Computed values

Crystal	Space group	Case	Method	Remark	Result	expt.
Ga₅PN₃As	Cm, monoclinic	-	PET-MAD-S 1.6 (machine-learned potential)	-	atomic volume 14.8 Å³ per atom	-
intermetallic Ag₃PdZn₄	R3̄m, rhombohedral	-	SevenNet-0 (machine-learned potential)	-	C44 14.48 GPa; highest Γ-point phonon frequency of the simulation cell 185.0 cm-1; excess enthalpy over a mechanical mixture of R3̄m AgZn and R3̄m PdZn -15.54 meV per atom	-
tin lead oxide (SnPb₃O₄)	I4mm, tetragonal	2D sheet, 3 layers	PBE0@PBE	-	calculated min. direct gap 2.383 eV	-
iridium palladium silicide (IrPdSi₂)	Pmn2₁, orthorhombic	(100) surface, 8.7 Å film	PBE	doubtful: it includes the strain energy of another functional's geometry	surface energy 1.96 J/m2	-
rock-salt hafnium(IV) carbide	-	B replacing C, 1 in 16	PET-MAD-S 1.6 (machine-learned potential)	-	substitution energy 1.44 eV	-
rhombohedral moly disulfide	-	2D sheet, 4 layers	PBE+D3(BJ)	-	hole effective mass (harmonic mean over directions) 0.702 m_0	-
tin(IV) oxide	-	(001)-oriented film, about 8 Å thick, with Ge for the outermost Sn	HSE06	-	calculated min. direct gap 2.136 eV	-
cobalt zinc oxide (CoZn₃O₄)	Pm, monoclinic	Mg replacing Zn (site 3 of 3), 1 in 12	PBEsol	-	substitution energy -2.38 eV	-
ordered Hf₀.₂₅Zr₀.₇₅O₂	Pmm2, orthorhombic	neutral Hf-on-Zr antisite defect (site 1 of 2), 24-atom cell	PBEsol	-	avg. 1NN radial relaxation around the defect (+ outward, − inward) -0.017 angstrom; greatest distance moved by any host atom 0.017 angstrom	-
GeIn₂Te₄	R3̄m, rhombohedral	2D sheet, 2 layers	r2SCAN+rVV10	-	density of states within about 0.2 eV of the Fermi energy 0.188 states/eV per atom	-
carborundum	I4/mmm, tetragonal	under +2% of biaxial strain in the (001) plane	vdW-DF-cx	doubtful	density of states within about 0.4 eV of the Fermi energy 0.132 states/eV per atom	-
cesium tantalum chloride (Cs₂TaCl₆)	Fm3̄m, cubic	Sb replacing Ta, 1 in 4	PBE	doubtful: the average over energy may be far from the value at the Fermi level itself, and can even change the other way	density of states within about 0.4 eV of the Fermi energy 0.327 states/eV per atom	-
α-quartz-type carbon dioxide	-	(0001) surface, 7.7 Å film	PBEsol	-	surface energy -0.72 J/m2	-
barium strontium zirconium oxide (BaSrZrO₄)	Cmcm, orthorhombic	-	r2SCAN	doubtful	conduction-band effective mass 0.55 m_0	-
W2MoS4Se2	Cm	neutral Se-on-S antisite (site 1 of 4), 27-atom cell	PBE+D3(BJ)	-	avg. 1NN radial relaxation around the defect (+ outward, − inward) 0.011 angstrom; greatest distance moved by any host atom 0.034 angstrom	-
L12 Ir₃Hf	-	(111) surface, 9.1 Å film	r2SCAN	-	density of states within about 0.2 eV of the Fermi energy 0.995 states/eV per atom	-
LiMgPdHg	F-43m	-	PBEsol	doubtful: it includes the strain energy of another functional's geometry	formation energy from the elements -0.47 eV/atom	-
iridium palladium nickel germanide (IrPd₂NiGe₂)	P4̄m2, tetragonal	-	PET-OMat-S (machine-learned potential)	-	C44 26.51 GPa	-
orthorhombic NaH₂N	-	-	PBE+D3(BJ)	doubtful: it includes the strain energy of another functional's geometry	formation energy from the elements -0.41 eV/atom	formation enthalpy = -123.8 kJ/mol (298.15 K)
ordered Sc₀.₅Ga₀.₅N	P3m1, trigonal	(112̄0) surface, 6.7 Å film	HSE06	-	conduction band minimum below the vacuum level 2.07 eV	-
In₂NAs	P3m1, trigonal	(112̄0) surface, 3.9 Å film	PBE	-	calculated min. direct gap 1.229 eV	-
ordered Hf₀.₈Zr₀.₂N	I4/m, tetragonal	neutral vacant N site (next to 4 Hf and 2 Zr), 30-atom cell	r2SCAN	-	avg. 1NN radial relaxation around the defect (+ outward, − inward) -0.004 angstrom; greatest distance moved by any host atom 0.040 angstrom	-
In2VPO8	Amm2	-	CHGNet 0.3.0 (machine-learned potential)	-	Voigt–Reuss–Hill shear modulus 27.11 GPa; E_Hill 71.41 GPa; highest Γ-point phonon frequency of the simulation cell 953.3 cm-1; excess enthalpy over a mechanical mixture of Cmcm InVO₄ and Cmcm InPO₄ 10.60 meV per atom; Poisson's ratio (Voigt–Reuss–Hill average) 0.317; longitudinal acoustic velocity (polycrystalline average) 4.721 km/s	-
rutile-type ZrO2	P42/mnm	-	HSE06	-	calculated min. direct gap 5.295 eV	ZrO2 (monoclinic, P21/c): smallest direct gap = 5.3 eV (electron energy loss spectroscopy)
Ga₃PAs₂	Imm2, orthorhombic	(010) surface, 5.9 Å film	PBEsol	-	E_vac − E_VBM 5.18 eV	-
Mg4CdCuO6	P2/m	N substituting for O (site 1 of 4), 16.7% N	r2SCAN	doubtful	total spin moment ms of the cell 2 μB	-
fcc gold	-	(111) surface, 18.8 Å film	r2SCAN	doubtful: it includes the strain energy of another functional's geometry	surface energy 0.79 J/m2	Au (Fm-3m): mean surface energy = 1.39 J/m² (at the melting point)
costibite cobalt sulfoantimonide	-	Bi replacing Sb, 1 in 8	PBE	doubtful: it includes the strain energy of another functional's geometry	substitution energy 0.49 eV	-
ordered Ge₀.₅Si₀.₅O₂	Pmn2₁, orthorhombic	(100) surface, 8.3 Å film	PBE0@PBE	-	E_vac − E_VBM 8.68 eV	-
WTaGe₂Si₂	Amm2, orthorhombic	(010) surface, 4.6 Å film	MACE-MPA-0 (machine-learned potential)	-	surface energy 1.36 J/m2	-
lead rhenium oxide (PbRe₂O₆)	R3̄m, rhombohedral	Al replacing Re, 1 in 6	PBE	-	density of states within about 0.4 eV of the Fermi energy 0.312 states/eV per atom	-
ordered Mg₀.₅Zn₀.₅O	R3̄m, rhombohedral	(101̄0) surface, 5.3 Å film	PBE+D3	doubtful: it includes the strain energy of another functional's geometry	surface energy 1.87 J/m2	-